First-principles data

## hexagonal TaB2
r2SCAN meta-GGA results
remark: doubtful: two programs disagree under PBEsol
ρab (phonon-limited, 300 K): 12.26 μΩ-cm
c-axis electron-phonon resistivity at 300 K: 12.11 μΩ-cm
λe-ph: 1.155
measured: resistivity = 14 μΩ cm (295 K, handbook value), resistivity = 37 μΩ cm (hexagonal)